Within HSE, substitutional sulfur on the oxygen site (S_O) (2-fold site) in CaGa₂As₂O₇ (R32) (1 in 21) is found to have a calculated maximum gap around the Fermi energy of 4.600 eV and a calculated energy separation between the highest filled and lowest empty states of 4.600 eV.
Substitutional oxygen on the nitrogen site (O_N) (site 1 of 3) in BaHfWN₄ (P2₁/m) (1 in 16) was studied in HSE, where its calculated maximum gap around the Fermi energy equals 2.901 eV and its calculated energy separation between the highest filled and lowest empty states equals 0.000 eV.
Substitutional antimony on the tellurium site (Sb_Te) in MgZn₃Se₃Te (P3m1) (1 in 4) was studied in HSEsol (remark: doubtful), where its calculated maximum gap around the Fermi energy equals 0.782 eV, its total spin moment ms of the cell equals 0.000 μ_B and its largest single-site spin moment (m_max) equals 0.000 μ_B.
Within GW (G0W0@PBE), a neutral helium interstitial (Heᵢ) in GeC (P6₃/mmc) (36-atom cell) is found to have a calculated maximum gap around the Fermi energy of 0.226 eV and a calculated energy separation between the highest filled and lowest empty states of 0.226 eV.
perovskite YTiO₃ was studied in HSE12s (remark: doubtful), where its calculated maximum gap around the Fermi energy equals 2.964 eV. Experiment gives it a band gap of 1.0 eV (orthorhombic perovskite, Mott gap).
ordered inverse spinel Mg₂TiO₄ was studied in DD-r2SCANH, where its calculated maximum gap around the Fermi energy equals 6.214 eV and its calculated energy separation between the highest filled and lowest empty states equals 6.214 eV.
Hg₄Zn₃Te₇ (Cm) was studied in HISS, where its calculated maximum gap around the Fermi energy equals 0.785 eV and its calculated energy separation between the highest filled and lowest empty states equals 0.785 eV.
Within HSE, substitutional palladium on the zinc site (Pd_Zn) in Cu₂ZnSiS₄ (Pmn2₁) (1 in 4) is found to have a calculated maximum gap around the Fermi energy of 1.790 eV and a calculated energy separation between the highest filled and lowest empty states of 0.568 eV. When undoped Cu2ZnSiS4 (orthorhombic, wurtzite-derived, Pmn21) is measured, the band gap is 3.25 eV.
A neutral Cd vacancy (site 3 of 4) in Cd4S3Se (P3m1) (32-atom cell) was studied in GGA-PBEsol, where its calculated maximum gap around the Fermi energy equals 0.985 eV and its calculated energy separation between the highest filled and lowest empty states equals 0.000 eV.
delafossite AgGaO₂ (R3̄m) was studied in CAM-B3LYP, where its calculated maximum gap around the Fermi energy equals 5.114 eV and its calculated energy separation between the highest filled and lowest empty states equals 5.114 eV. In experiments on it, the band gap is 2.38 eV (α, delafossite).
A neutral Se vacancy (next to 1 Ag, 2 Bi and 3 Sr) in SrAgBiSe3 (P21/m) (24-atom cell) was studied in DD-r2SCANH+SOC, where its calculated maximum gap around the Fermi energy equals 1.104 eV and its calculated energy separation between the highest filled and lowest empty states equals 1.104 eV.
Within HSE, substitutional chlorine on the sulfur site (Cl_S) (site 2 of 3) in InPS₃Se (P1) (1 in 18) is found to have a calculated maximum gap around the Fermi energy of 1.474 eV, a calculated energy separation between the highest filled and lowest empty states of 1.474 eV, a total spin moment ms of the cell of 1 μ_B and a largest single-site spin moment (m_max) of 0.250 μ_B.
Within HSE, Zn₈Ge₈SiAs₁₅ (C2) is found to have a calculated maximum gap around the Fermi energy of 0.906 eV and a calculated energy separation between the highest filled and lowest empty states of 0.000 eV.
Within HSE, substitutional aluminum on the iron site (Al_Fe) in PdFeCl₄ (I4̄) (1 in 4) is found to have a calculated maximum gap around the Fermi energy of 1.516 eV, a calculated energy separation between the highest filled and lowest empty states of 1.516 eV, a total spin moment ms of the cell of 11 μ_B and a largest single-site spin moment (m_max) of 3.973 μ_B.
Within PBE0, Pt3Pd3S11Cl (C2/m) (middle pair) is found to have a calculated maximum gap around the Fermi energy of 0.915 eV and a calculated energy separation between the highest filled and lowest empty states of 0.000 eV.
In3Ga2AlAs6 (C2) was studied in HSE, where its calculated maximum gap around the Fermi energy equals 0.906 eV and its calculated energy separation between the highest filled and lowest empty states equals 0.906 eV.
Within HSE, Pt substituting for Al in AgAlO2 (P63/mmc) (12.5% Pt) is found to have a calculated maximum gap around the Fermi energy of 2.187 eV and a calculated energy separation between the highest filled and lowest empty states of 0.000 eV. In the lab, undoped AgAlO2 (Pna21) shows a band gap of 2.95 eV (powder).
Within HSE, substitutional sodium on the tantalum site (Na_Ta) in wolframite-type GaTaO₄ (1 in 8) is found to have a calculated maximum gap around the Fermi energy of 2.668 eV, a calculated energy separation between the highest filled and lowest empty states of 0.090 eV, a total spin moment ms of the cell of 4 μ_B and a largest single-site spin moment (m_max) of 0.800 μ_B. In the lab, undoped GaTaO4 (P2/c) shows a band gap of 4.61 eV (powder, diffuse reflectance).
Within HSE, substitutional iron on the manganese site (Fe_Mn) in Cu₂MnZrS₄ (Fmm2) (1 in 4) (remark: doubtful) is found to have a calculated maximum gap around the Fermi energy of 2.229 eV.
Within HSE, substitutional oxygen on the fluorine site (O_F) (3-fold site) in NiF₄ (P1̄) (1 in 28) (remark: doubtful) is found to have a calculated maximum gap around the Fermi energy of 2.879 eV.
Substitutional bromine on the sulfur site (Br_S) in MgZn₃STe₃ (Amm2) (1 in 4) was studied in HSE, where its calculated maximum gap around the Fermi energy equals 1.481 eV and its calculated energy separation between the highest filled and lowest empty states equals 0.000 eV.
Cd2OS (P3m1) was studied in HISS (remark: doubtful), where its calculated maximum gap around the Fermi energy equals 1.047 eV.
CsRbCd₂P₂ (P3̄m1) was studied in GW (G0W0@r2SCAN), where its calculated maximum gap around the Fermi energy equals 0.960 eV and its calculated energy separation between the highest filled and lowest empty states equals 0.960 eV.
Substitutional sulfur on the oxygen site (S_O) in delafossite CuGaO₂ (5.56% S) was studied in LDA, where its calculated maximum gap around the Fermi energy equals 0.829 eV and its calculated energy separation between the highest filled and lowest empty states equals 0.829 eV. In experiments on undoped CuGaO2 (R-3m), the band gap is 2.55 eV (powder, optical absorption).
Fr₃K₂AgSb₂ (R3̄m) was studied in AK13, where its calculated maximum gap around the Fermi energy equals 2.518 eV and its calculated energy separation between the highest filled and lowest empty states equals 2.518 eV.
Within HSE, a neutral Li vacancy in K2Li2PbO4 (C2/m) (27-atom cell) is found to have a calculated maximum gap around the Fermi energy of 1.681 eV, a calculated energy separation between the highest filled and lowest empty states of 1.594 eV, a total spin moment ms of the cell of 1 μ_B and a largest single-site spin moment (m_max) of 0.816 μ_B.
A neutral tin-on-selenium antisite defect (Sn_Se) in K₂SnSeTe (P1̄) (30-atom cell) was studied in HISS, where its calculated maximum gap around the Fermi energy equals 0.914 eV and its calculated energy separation between the highest filled and lowest empty states equals 0.914 eV.
A neutral oxygen vacancy defect (Vac_O) (site 1 of 3) in K₂TaNbO₆ (Imm2) (30-atom cell) was studied in r2SCAN+D3(BJ) (remark: doubtful: the moment doesn't fit the electron count, so bands are partly filled on this k-mesh), where its calculated maximum gap around the Fermi energy equals 2.407 eV and its calculated energy separation between the highest filled and lowest empty states equals 0.000 eV. Measurements on undoped KTa0.5Nb0.5O3 (alloy) find a band gap of 3.6 eV.
Within DD-r2SCANH, a neutral Cs vacancy in Cs2SrCdCl6 (Fm-3m) (30-atom cell) (remark: doubtful: a hybrid seldom loses a moment, so this one has probably kept a false state from its start) is found to have a calculated maximum gap around the Fermi energy of 6.832 eV, a calculated energy separation between the highest filled and lowest empty states of 0.000 eV, a total spin moment ms of the cell of 0.000 μ_B and a largest single-site spin moment (m_max) of 0.025 μ_B.
Within HSE, substitutional radium on the cesium site (Ra_Cs) in Cs₂NaFeBr₆ (I4/mmm) (1 in 6) (remark: not the ground state; doubtful: the cell's symmetry or starting geometry may have kept it from a lower structure) is found to have a calculated maximum gap around the Fermi energy of 1.072 eV and a calculated energy separation between the highest filled and lowest empty states of 0.000 eV.
Within HSE, substitutional sulfur on the oxygen site (S_O) in BaCuO₆I (P312) (2.08% S) is found to have a calculated maximum gap around the Fermi energy of 1.762 eV, a calculated energy separation between the highest filled and lowest empty states of 1.762 eV, a total spin moment ms of the cell of 14 μ_B and a largest single-site spin moment (m_max) of 1.086 μ_B.
Within HSE, a neutral oxygen vacancy defect (Vac_O) (next to 1 Co) in Sr₄TiCoO₈ (Cmmm) (28-atom cell) (remark: doubtful: the run may have ended in a false, metastable or unconverged electronic or spin state) is found to have a calculated maximum gap around the Fermi energy of 2.577 eV, a calculated energy separation between the highest filled and lowest empty states of 2.577 eV, a total spin moment ms of the cell of 2 μ_B and a largest single-site spin moment (m_max) of 1.657 μ_B.